r²SCAN run on trigonal KMo₃N₄ in P-3m1 finished: volume = 11 Å³ per atom
r²SCAN run on tetragonal TaGa₂Al in I4/mmm finished: volume = 15 Å³ per atom
r²SCAN+D4 run on orthorhombic Bi₂Pt₂AuTe₄ in Pbca finished: volume = 26 Å³ per atom
r²SCAN+rVV10 run on tetragonal K₂Sn₂O₃ in P4₂/nnm finished: volume = 21 Å³ per atom; vs expt.: K2Sn2O3 (R-3m): volume = 21.28 Å³/atom (diffraction)
r²SCAN run on cubic LiPd₂Sn in Fm-3m finished: volume = 16 Å³ per atom; vs expt.: volume = 15.36 Å³/atom (diffraction)
r²SCANh run on Si3C3H4 in Imm2 finished: volume = 11 Å³ per atom
r²SCAN run on Nb2GaN in Cmcm finished: volume = 14 Å³ per atom
r²SCAN run on hexagonal Sc₂Zr₇N₁₀ in P6₃/mmc finished: volume = 12 Å³ per atom
r²SCAN+rVV10 run on monoclinic ordered Pb₂Zr₀.₅Ti₀.₅O₆ in P2₁/c finished: volume = 13 Å³ per atom
r²SCAN run on SrY2Ge2Te in Pmmn finished: volume = 27 Å³ per atom
r²SCAN+rVV10 run on orthorhombic CdIn₂Zr₂S₈ in Imm2 finished: volume = 24 Å³ per atom
r²SCAN run on rhombohedral Zr₁₉N₂₀ in R3m finished: volume = 12 Å³ per atom
r²SCAN run on CaNiGe in P21/c finished: volume = 19 Å³ per atom
r²SCAN run on monoclinic La₅YIr₃ in Cm finished: volume = 32 Å³ per atom
r²SCAN run on Cs2Na2SnSi11As10P2 in Pm finished: volume = 28 Å³ per atom
r²SCAN run on Zr3Ni in Pnma finished: volume = 20 Å³ per atom
HSE run on NaMnGe2O6 in C2/c finished: volume = 12 Å³ per atom
GGA-PBEsol run on orthorhombic AgPbRu₂O₇ in Imma finished: volume = 12 Å³ per atom
HSE run on Cs2NaY4CuTa8O28 in C2 finished: volume = 15 Å³ per atom
r²SCAN+rVV10 run on monoclinic Ge₁₂O₃N₁₄ in Cm finished: volume = 13 Å³ per atom
HSE run on tetragonal CuMn₁₄S₁₄At in I-4 finished: volume = 23 Å³ per atom
r²SCAN run on NaAg2Mg2Ga3S8 in P2 finished: volume = 22 Å³ per atom
r²SCAN run on trigonal Ni₃InSn₄Sb in P3m1 finished: volume = 20 Å³ per atom
r²SCAN+U+rVV10 run on monoclinic Cu₉O₈(O₂) in P2₁/c finished: volume = 10 Å³ per atom